DFT results

[DFT (r2SCAN)] Cs8Ge6O35TeTi6Zr4 [P1, triclinic]: net magnetic moment = 0.00 μB/atom
[r2SCAN+rVV10] Sb3Sn4 [R-3m, rhombohedral]: calculated band gap = 0.00 eV
[r2SCAN+rVV10] AlGa2InO6 [C2/c, monoclinic]: density = 5.73 g/cm³, energy above competing phases = 43 meV/atom, cohesive energy = 5.31 eV/atom
[r2SCAN+rVV10] rhombohedral Cl3CsGe [R3m, rhombohedral]: shear modulus = 9 GPa, Young's modulus = 23 GPa
[DFT-PBEsol] Pt4CuAl [Cmmm], (010) surface: surface energy = 1.90 J/m2
[DFT (r2SCAN)] NiRh2Bi6 [P21/c], (11-1) surface, no spin: surface energy = 0.73 J/m2
[DFT (r2SCAN)] SrLaNiCu2 [Cmcm]: shear modulus = 21 GPa, Young's modulus = 55 GPa
[r2SCAN+rVV10] KNi4Sc16Ge4Te16 [P-6m2]: volume = 26.4 Å³/atom
[DFT-PBEsol] C4Hf3U [Cmmm, orthorhombic]: shear modulus = 158 GPa, Young's modulus = 389 GPa
[hybrid DFT (HSE06)] BaAg2SiS4 [I-42m]: calculated least direct gap = 2.63 eV, density = 4.55 g/cm³; vs lab value: smallest direct gap 2.7 eV (powder, diffuse reflectance)
[r2SCAN+U] GeNi4O6 [P-3m1, trigonal]: elongation of the equilibrium shape = 1, flatness of the equilibrium shape = 1.01, mean surface energy of the equilibrium shape = 1.32 J/m², formation energy of a 5 nm particle = -1.337 eV per atom
[r2SCAN+rVV10] LaOSbZn [P4/nmm, tetragonal]: density = 6.73 g/cm³, energy above competing phases = -76 meV/atom, cohesive energy = 4.85 eV/atom